DFT results

Crystal & Symmetry & System & expt. & Theory & Remark & Result \\
\hline
wurtzite HgSe & - & - & - & SevenNet-0 (machine-learned potential) & - & lowest optical phonon frequency at Γ (imaginary shown as negative) 17.23 cm^-1 \\
PdSi & No. 221 & - & - & PBEsol & - & density of states within about 0.2 eV of the Fermi energy 0.328 states/eV per atom \\
Zn$_{5}$SSe$_{2}$Te$_{2}$ & No. 160 & +2.4% [11-20] uniaxial strain & - & PBE & doubtful: the differences between the cells may be largely numerical noise or rounding & directional harmonic mean hole mass ⟨1/m$_{h}$*⟩⁻¹ 0.192 m_0 \\
In7GaP4As4 & Pmm2 & +0.8% biaxial strain in the (001) plane & - & PBE & - & d$_{max}$ from As to its first coordination shell 2.674 Å; out-of-plane strain ε$_{⊥}$ for the (001) orientation -0.906 % \\
LiPSe2 & Cm & - & - & PBEsol & doubtful: the gap is so narrow that the bands may be inverted & electron effective mass m* 0.04 m_0 \\
GeS & No. 186 & - & GeS (amorphous): density 3.31 g/cm³ (red-brown form, specific gravity) & rev-vdW-DF2 & - & density 3.894 g/cm3; mean nearest-neighbour (NN) spacing 2.476 Å; a-axis lattice constant 3.591 Å; unit cell dimension c 7.994 Å; mean distance between the germanium site and the 6 closest atoms 2.918 Å \\
K2NaCl3 & I4/mmm & - & - & PBE+D3(BJ) & - & directional harmonic mean hole mass ⟨1/m$_{h}$*⟩⁻¹ 1.872 m_0 \\
Cd$_{3}$Co$_{2}$Eu & No. 63 & - & - & PBE+U & - & volume per atom 21.1 Å3/atom \\
SbVSe$_{4}$ & No. 187 & - & - & PBE+D3(BJ) & - & density of states within about 0.2 eV of the Fermi energy 0.430 states/eV per atom; spin polarization near the Fermi level -23.55 %; maximum spin magnetic moment on a single atom 0.965 μB \\
ordered Mo$_{0.5}$W$_{0.5}$C & No. 156 & - & - & PBE & - & volume per atom 12.6 Å3/atom \\
YGeSbTe4 & I-4m2 & - & - & LDA & doubtful: it includes the strain energy of another functional's geometry & formation energy from the elements -0.45 eV/atom \\
Zr$_{2}$Hf$_{4}$CP$_{5}$ & No. 8 & - & - & MACE-MPA-0 (machine-learned potential) & - & incompressibility 138 GPa \\
BaFCl & No. 129 & constrained to the BaFBr lattice & - & PBE & - & calculated min. direct gap 5.477 eV \\
ScTlS$_{2}$ & No. 194 & (0001)-plane biaxial strain: -1% & unstrained ScTlS2 (P63/mmc): band gap 1.51 eV (optical) & GW (G0W0 from PBEsol) & - & calculated band gap E$_{g}$ 1.32 eV \\
TiZrPb$_{2}$O$_{6}$ & No. 160 & - & - & PBE & - & volume per atom 13.9 Å3/atom \\
FeNbSb & No. 216 & - & - & LDA (VWN) & - & directional harmonic mean hole mass ⟨1/m$_{h}$*⟩⁻¹ 0.941 m_0 \\